First-principles data

[PBEsol] SnBa in Cmcm, orthorhombic: DOS within ~0.2 eV of E_F = 0.390 states/eV per atom, ⟨v_F⟩ = 3.276 10⁵ m/s, ħω_p (directional average) = 1.809 eV, mean ρ_0 × λ over crystal directions = 62.76 10⁻¹⁶ Ω m²
[PBE] CuRu3 in P-6m2, hexagonal: V/N = 13.6 Å3/atom
[GW (G0W0 from PBE)] B2 CsBr: theoretical electronic band gap = 6.59 eV; vs measured: band gap = 7.3 eV
[r²SCAN] Lu in P63/mmc, -1% uniaxial strain along [0001]: DOS within ~0.2 eV of E_F = 1.603 states/eV per atom, ⟨v_F⟩ = 3.177 10⁵ m/s, ħω_p (directional average) = 4.181 eV, intraband plasma frequency ω_p (E ∥ ab) = 3.485 eV, ω_p ∥ c = 5.306 eV, mean ρ_0 × λ over crystal directions = 10.01 10⁻¹⁶ Ω m²